When TaBe [Cmcm] is calculated with DFT-r2SCAN, the magnetization M is 0.00 μ_B/atom.
When orthorhombic ZrAgRbS3 [Cmcm] is calculated with r²SCAN+rVV10, the E_f is -1.36 eV atom⁻¹.
We ran DFT-PBEsol on the (001) surface plane of orthorhombic RhNb5Ta6 [Immm] and found that its specific surface energy is 2.52 J/m².
We ran r²SCAN+U on Mg14ZnVO16 [P4/mmm] and found that its thermal-conductivity-weighted median phonon mean free path Λ50 at 300 K (Boltzmann transport, r2SCAN with Hubbard U) is 214.8 nm, its Γ_4ph/Γ_total of heat-carrying phonons at 300 K (r2SCAN+U, BTE) is 4.7 % and its r2SCAN+U isotope effect P = κ_pure/κ_nat − 1 on the lattice thermal conductivity at 300 K is 4.5 %.
We ran r²SCAN+DMFT at 600 K with a fixed double counting, paramagnetic, from the conductivity under 0.5 eV on B2 RhFe and found that its plasma energy from the DMFT conductivity integrated up to 0.5 eV is 5.33 eV.
When MgAg6In2 [P42/mnm] is calculated with G0W0 from r²SCAN, the τe at 2 eV (G₀W₀) is 14.7 fs, the electron inelastic mean free path λ at 2 eV in the G0W0 approximation is 12.6 nm, the electron inelastic mean free path λ at 5 eV in the G0W0 approximation is 2.8 nm, the G0W0 quasiparticle lifetime of holes 2 eV below the Fermi level is 10.6 fs and the inelastic scattering length of holes at 2 eV in the G0W0 approximation is 9.3 nm.
We ran DFT-HSE06 on spinel Ni2GeO4 (temperature: 300) (remark: without scattering by spins) and found that its κph at 300 K along the most thermally conductive direction, from the BTE at the HSE06 level is 34.67 W m-1 K-1, its κL,avg (300 K, isotopically pure, BTE, HSE06) is 35.74 W m-1 K-1, its lattice thermal conductivity along the a axis at 300 K from the Boltzmann transport equation with HSE06 is 34.67 W m-1 K-1, its lattice thermal conductivity along the b axis at 300 K from the Boltzmann transport equation with HSE06 is 34.67 W m-1 K-1 and its HSE06 κph(300 K) along the crystallographic c axis from the Peierls–Boltzmann equation is 34.67 W m-1 K-1.
Experiment gives Fe4MnSiB2 (alloy, tetragonal Cr5B3 type, I4/mcm) a saturation moment per atom of 1.065 μB (5 K, SQUID magnetometry). When tetragonal Fe4MnSiB2 [I4/mcm] is calculated with DFT-r2SCAN, the magnetization M is 1.38 μ_B/atom.
We ran r²SCAN+rVV10 on hexagonal Bi2Si3O9 [P63/m] and found that its shear modulus is 49 GPa and its Young's modulus of elasticity is 118 GPa.
We ran G0W0 from r²SCAN on triclinic SnPt2Li2 [P-1] and found that its τe at 2 eV (G₀W₀) is 8.2 fs, its electron inelastic mean free path λ at 2 eV in the G0W0 approximation is 6.2 nm, its electron inelastic mean free path λ at 5 eV in the G0W0 approximation is 1.6 nm, its G0W0 quasiparticle lifetime of holes 2 eV below the Fermi level is 8.9 fs and its inelastic scattering length of holes at 2 eV in the G0W0 approximation is 1.8 nm.
When monoclinic Bi4In4K3 [C2/m] is calculated with DFT-r2SCAN, the lowest principal value of ρe-ph at 300 K from the r2SCAN functional is 123.67 μΩ cm, the ratio of the largest to the smallest principal resistivity calculated with r2SCAN is 2.06, the Ziman resistivity ρe-ph at T = 77 K (r²SCAN) is 40.21 μΩ cm, the temperature coefficient of the phonon-limited resistivity at 300 K in r2SCAN is 0.338 % per K, the electron momentum relaxation time at 300 K (Drude model) is 7.99 fs and the r2SCAN plasma frequency is 1.89 eV.
We ran Boltzmann equation in r²SCAN+rVV10 on tetragonal CdHgMg2Se4 [I-42m] and found that its off-diagonal share of the lattice thermal conductivity at 300 K from r2SCAN Boltzmann transport is 5.77 %, its lattice thermal conductivity anisotropy ratio κ_max/κ_min at 300 K (BTE, r2SCAN) is 1.78, its smallest eigenvalue of the κL tensor at 300 K (r2SCAN-BTE) is 1.25 W m-1 K-1, its average relative linewidth ⟨Γ/ω⟩ at 300 K from the r2SCAN phonon Boltzmann equation is 2.54 %, its r2SCAN BTE lattice thermal conductivity at 300 K, averaged over x, y and z is 1.90 W m-1 K-1 and its orientationally averaged lattice contribution to the thermal conductivity for a crystallite size of 20 nm at 300 K (vdW-corrected r2SCAN) is 0.917 W m-1 K-1.